With GGA-PBE, we obtain for rhombohedral Ge3Ru4Si in R3 (+1% (0001) biaxial strain) a volume of 14.5 Å³ per atom. With HSE06@PBE, we obtain for quartz (silicon dioxide) in P3221 (at 1.5 gigapascals) a calculated smallest direct gap of 8.243 eV. Measurements on SiO2 (P42/mnm) at ambient pressure find an optical gap of 8.75 eV (single crystal, 290 K, optical absorption threshold). Calculations on tetragonal Br6CdPbRb2 in P4/mmm (lattice fixed to that of Rb2PbCdCl6) with GGA-PBEsol yield a mean distance to the nearest neighbour of 2.863 Å and a mean distance from the Br site to its first shell of neighbours of 2.689 Å. Calculations on Cu2O in Pn-3m (+1.5% uniaxial strain along [111]) with PET-MAD-S 1.6 (machine-learned potential) yield a lowest optical phonon at the zone centre (negative if imaginary) of 62.23 cm⁻¹.